At the rVV10 level, C18H4F4N4Te4 (#2) shows a calculated bandgap energy of 1.02 eV. According to DFT-r2SCAN, LuScTa2O8 (#3) (+0.75% biaxial strain in the (100) plane) has a longest Sc bond length in the first coordination shell of 2.204 Å and an out-of-plane strain normal to (100) of -0.750 %. At the rMS-RPBEl level, 2H-InAs (+3% uniaxial strain along [0001]) shows an E(ε) − E(0) of 7.694 meV atom⁻¹ and a uniaxial stress σ (positive in tension) of 2.731 GPa. At the SCAN+rVV10 level, Cu7PtAu (#44) (+2.4% biaxial strain in the (100) plane) shows an electronic density of states near the Fermi level (within about 0.2 eV) of 0.336 states/eV per atom. At the mBJ level, ordered ZnGa1.5Al0.5O4 (#166) (+3.6% shear strain between [1-100] and [0001]) (remark: doubtful) shows a hole conductivity effective mass (directional harmonic mean) of 2.027 m₀. According to PET-MAD-S 1.6 (machine-learned potential), Sc4SeS4 (C2/m) has a lowest zone-center optical phonon frequency (negative if imaginary) of 111.3 cm⁻¹. At the MS2 level, AgCuIn2Te4 (I-42m) (remark: doubtful: it includes the strain energy of another functional's geometry) shows an E_form of -0.23 eV atom⁻¹. According to DFT-HSE06, ilmenite-type ZnGeO3 (#148) has a calculated Eg^dir of 4.602 eV and a hole conductivity effective mass (directional harmonic mean) of 1.996 m₀. At the DFT-r2SCAN level, Be2Zn3Te5 (#160) shows a hole conductivity effective mass (directional harmonic mean) of 0.288 m₀. At the SOGGA level, MoIrCo6 (#123) shows a V/N of 11.1 Å^3/atom. In experiments on WO3 (P21/c), the smallest direct gap is 3.5 eV (direct optical gap, photoelectrochemical). According to GLLB-SC, α-WO3 (#129) has a calculated Eg^dir of 2.172 eV. According to N12, Pb3Be2S5 (#12) has an electron band mass of 0.28 m₀. According to DFT-PBEsol, TiVS2 (#162) has an electronic density of states near the Fermi level (within about 0.4 eV) of 0.694 states/eV per atom. According to DFT-r2SCAN, Ca3Cu7MgZn (R3m) has a lattice parameter a of 5.267 Å, a unit cell dimension c of 25.23 Å, a ρ of 5.381 g/cm^3 and an average nearest-neighbor distance of 2.675 Å. According to DFT-r2SCAN, MnSnPb (#46) (remark: doubtful: it includes the strain energy of another functional's geometry) has an E_form of 0.14 eV atom⁻¹. At the rev-vdW-DF2 level, VSn2S2Te2Se2 (C2/m) shows a net magnetic moment μ of 0.09 μB per atom. At the DFT-r2SCAN level, BaVAsO6 (#149) shows a V/N of 13.8 Å^3/atom. According to DFT-r2SCAN, MgSnAs2O8 (#12) has a calculated bandgap energy of 2.42 eV. As measured, unstrained BaCu2Se2 (Pnma) has a band gap of 1.8 eV (powder, 295 K, diffuse reflectance). At the M06-HF level, alpha-BaCu2Se2 (+2.4% biaxial strain in the (001) plane, other dimensions held) shows a calculated bandgap energy of 6.97 eV. As measured, MoP2 (Cmc21) has a bulk modulus of 238 GPa (equation-of-state fit to compression data). At the MACE-MPA-0 (machine-learned potential) level, MoP2 (Pa-3) shows a bulk elastic modulus of 121 GPa. At the DFT-r2SCAN level, MgNbRuAl (#216) shows an electron band mass of 0.32 m₀. At the DFT-r2SCAN level, Hf3Pb2 (#127) shows a ρ of 13.66 g/cm^3, an average nearest-neighbor distance of 2.914 Å, a lattice parameter a of 7.710 Å, a unit cell dimension c of 3.885 Å and a mean distance d_avg of the 9 nearest atoms from the Pb site of 2.999 Å. According to MACE-MPA-0+D3(BJ) (machine-learned potential), BaSr2Bi2O6 (#139) has a V/N of 18.3 Å^3/atom. At the DFT-PBEsol level, distorted 1T-NbTe2 (+2.25% uniaxial strain along [010]) shows an electronic density of states near the Fermi level (within about 0.2 eV) of 0.401 states/eV per atom, an E(ε) − E(0) of 3.462 meV atom⁻¹ and a uniaxial stress σ (positive in tension) of 2.048 GPa. At the DFT-r2SCAN level, Rh (#166) (at 3 GPa) shows a volumetric change of -1.047 %. According to DFT-r2SCAN, Nb2HfTaC2N2 (#12) has an electronic density of states near the Fermi level (within about 0.4 eV) of 0.324 states/eV per atom. At the HSE06+D3(BJ) level, HfSbTe4 (#12) shows a calculated bandgap energy of 0.00 eV. According to DD-RSH-CAM, LuScGa2O6 (P-3) has a calculated bandgap energy of 5.82 eV. At the MACE-MPA-0 (machine-learned potential) level, post-perovskite Fe2O3 (Cmcm) (-0.8% biaxial strain in the (001) plane) shows an E(ε) − E(0) of 1.347 meV atom⁻¹ and a mean in-plane stress (negative in compression) of -2.694 GPa. In experiments on Sc2Te3 (Fddd) at ambient pressure, the volume is 29.41 Å³/atom (298 K, diffraction). According to DFT-PBEsol, Sc2Te3 (Fddd) (at 2 GPa) has a V/N of 27.2 Å^3/atom. At the DFT-r2SCAN level, MgAg4As2 (#166) shows an electronic density of states near the Fermi level (within about 0.2 eV) of 0.099 states/eV per atom. At the MN15-L level, B5H9 (#107) shows a calculated Eg^dir of 6.536 eV.